Within PBEsol, hexagonal CaCdOTe [P6₃mc, no. 186] is found to have a second-order elastic constant C13 of 35.27 GPa, a second-order elastic constant C33 of 76.87 GPa, a second-order elastic constant C44 of 22.82 GPa, a polycrystalline Poisson's ratio ν (Hill average) of 0.309, a longitudinal sound speed in the polycrystalline material of 3.937 km/s and an isotropic aggregate V_S of 2.070 km/s.

LaAgZnGa2 [I-4m2] was studied in OFR2, where its V/N equals 19.7 Å³ per atom.

tetragonal CuHg₂GaS₄ [I4̄, no. 82] was studied in PBEsol, where its V/N equals 21.5 Å³ per atom.

Within PET-MAD-S 1.6 (machine-learned potential), trigonal InAl₃N₂As₂ [P3m1, no. 156] (under an applied pressure of 5 GPa) is found to have a V/N of 16.7 Å³ per atom.

Within SCAN+rVV10, LaCo2Ga2B [P4/mmm] (remark: doubtful: it includes the strain energy of another functional's geometry) is found to have an enthalpy of formation of -0.48 eV atom⁻¹.

Within r2SCAN, hexagonal ScNiGe [P6₃mc, no. 186] is found to have a ρλ along the c-axis of 8.109 10⁻¹⁶ Ω m².

cubic MgIrCuGa [F4̄3m, no. 216] was studied in r2SCAN, where its lowest zone-centre optic mode frequency (negative when imaginary) equals 114.5 cm⁻¹.

rhombohedral ordered YSe₀.₅S₀.₅ [R3m, no. 160] was studied in r2SCAN, where its V/N equals 22.7 Å³ per atom.

Within PBEsol, monoclinic InAl₃AsSb₃ [Pm, no. 6] is found to have a bulk modulus of 54 GPa.

ZnAlBO4 [I-4] (at 12 GPa) was studied in r2SCAN, where its static ε_r equals 6.4.

Sr2Ga3Ge [Pmm2] (on the lattice of Sr2Al3Ge) was studied in AM05, where its calculated band gap equals 0.00 eV.

Within MACE-MPA-0 (machine-learned potential), orthorhombic Ba₂Ac₂O₄IBr [Amm2, no. 38] is found to have an enthalpy of formation of -2.96 eV atom⁻¹.

Pb [Im-3m] was studied in RPA@r2SCAN (remark: doubtful: it includes the strain energy of another functional's geometry), where its structural energy difference ΔE relative to the fcc phase equals 58.12 meV per atom.

Within r2SCAN+rVV10, YZn2Al2 [I4/mmm] is found to have an enthalpy of formation of -0.47 eV atom⁻¹.

AsSeI [P21/m] was studied in rev-vdW-DF2 (remark: without LO-TO splitting), where its maximum zone-center phonon frequency (no LO-TO splitting) equals 237 cm⁻¹.

Within r2SCAN, orthorhombic Y₄AsTe₃ [Cmmm, no. 65] is found to have an enthalpy of formation of -1.66 eV atom⁻¹.

rhombohedral YSc₂AlO₆ [R3, no. 146] was studied in PBEsol, where its harmonic average of the effective mass of holes over crystal directions equals 1.523 m0, its G_VRH equals 79.70 GPa, its E_Hill equals 202.5 GPa, its highest Γ-point phonon frequency of the simulation cell equals 652.7 cm⁻¹, its mixing enthalpy with respect to R3̄ YSc₃O₆ and R3̄ YAl₃O₆ equals 12.34 meV per atom and its polycrystalline Poisson's ratio ν (Hill average) equals 0.270.

rhombohedral WGa₂ [R3̄m, no. 166] was studied in r2SCAN, where its enthalpy of formation equals 0.56 eV atom⁻¹.

Within r2SCAN+D3(BJ), trigonal ordered Hf₀.₅Ti₀.₅S₂ [P3̄m1, no. 164] (biaxially strained by +1.2% in the (0001) plane) is found to have an a-axis lattice constant of 3.565 Å, a c of 11.47 Å, a ρ of 4.662 g/cm^3, an avg. NN distance r_NN of 2.489 Å, a shortest Hf–neighbor distance in the first coordination shell of 2.522 Å and a largest Hf–ligand distance in the first coordination shell of 2.522 Å.

tetragonal ZrTiZnGa [I4̄m2, no. 119] was studied in LDA, where its calculated band gap equals 0.00 eV.

Within HISS, HfPt2S6 [C2/m] is found to have a calculated lowest direct band-gap energy E_dir of 2.605 eV.

Within HISS, orthorhombic ordered CdS₀.₂₅Se₀.₇₅ [Pmn2₁, no. 31] is found to have a calculated band gap of 2.13 eV.

Within r2SCAN+SOC, Ca2FeO3 [Immm] is found to have an electronic density of states near the Fermi level (within about 0.2 eV) of 0.253 states/eV per atom and a maximum absolute local orbital moment of 0.041 Bohr magnetons.

Within HSE03+SOC, trigonal Zr₃SSeTe₄ [P3m1, no. 156] (biaxially strained by -1% in the (0001) plane) is found to have a calculated band gap of 0.00 eV.

cubic SrTiIrGa [F4̄3m, no. 216] was studied in PBEsol (remark: doubtful), where its mean clamped-ion dielectric constant equals 34.53 and its static refractive index n(0) averaged over directions equals 5.876.

Within PBEsol, B1 NaBr is found to have a G_VRH of 12.20 GPa, an E_Hill of 30.81 GPa, a second-order elastic constant C11 of 45.95 GPa, a second-order elastic constant C12 of 9.52 GPa and a second-order elastic constant C44 of 9.28 GPa. When it is measured, the shear modulus is 11.41 GPa (rock salt, 300 K, Hill average of single-crystal constants, ultrasonic pulse), the Young's modulus is 28 GPa (cubic, 293 K, polycrystal average from single-crystal data), the C11 is 39.7 GPa (cubic, single crystal, 300 K), the C12 is 9.86 GPa (4.2 K) and the C44 is 9.7 GPa (rock-salt, single crystal, 293 K).

Within r2SCAN, LaPt3P [P4mm] is found to have a phonon-limited in-plane resistivity ρ_ab at 300 K of 50.66 μΩ-cm, a c-axis resistivity due to electron-phonon scattering at 300 K of 37.97 μΩ-cm, a total EPC strength λ of 0.598 and a mean free path of electrons at 300 K of 4.049 nm.

Within PBEsol, hexagonal V₂InC [P6₃/mmc, no. 194] is found to have a ρ(300 K) of 21.1 μΩ-cm.

Within WC, hexagonal Ni₂GaSb [P6̄m2, no. 187] is found to have an electronic density of states near the Fermi level (within about 0.2 eV) of 0.531 states/eV per atom and an average v_F of 6.343 10⁵ m/s.

Within r2SCAN, orthorhombic GaInNAs [Pmn2₁, no. 31] (biaxially strained by -1% in the (001) plane) is found to have a lowest zone-centre optic mode frequency (negative when imaginary) of 74.34 cm⁻¹.

trigonal Mo₆Sn₂O [P3̄m1, no. 164] was studied in HSE06, where its electronic density of states near the Fermi level (within about 0.2 eV) equals 0.447 states/eV per atom.

Within WC, MgGa2GeO6 [R3] is found to have a V/N of 9.9 Å³ per atom.